Within DFT-PBEsol, wurtzite ZnS (P63mc) is found to have an elastic constant C33 of 150.6 GPa, an elastic constant C44 of 28.33 GPa, a Poisson's ratio (Hill average) of 0.313, a longitudinal speed of sound in a polycrystal of 5.430 km/s, a transverse speed of sound in a polycrystal of 2.833 km/s and an elastic Debye temperature of 352.6 K. As measured, it has a C33 of 140.8 GPa, a C44 of 28.6 GPa and a Poisson's ratio of 0.31 (single crystal). As measured, ZnS (sphalerite, F-43m) has a longitudinal speed of sound of 5.38 km/s (isotropic polycrystalline average) and a transverse speed of sound of 2.56 km/s. As measured, ZnS (zincblende, F-43m) has a Debye temperature of 315 K.
Within DFT-PBEsol, Ti2MoCN2 (No. 139) is found to have an elastic constant C33 of 647.3 GPa, an elastic constant C44 of 145.5 GPa, a Drude plasma energy (mean over directions) of 6.444 eV, a Drude plasma energy (in the basal plane) of 7.592 eV, a Drude plasma energy (along c) of 3.048 eV and a resistivity times mean free path, ρλ (mean over directions) of 7.390 10⁻¹⁶ Ω m².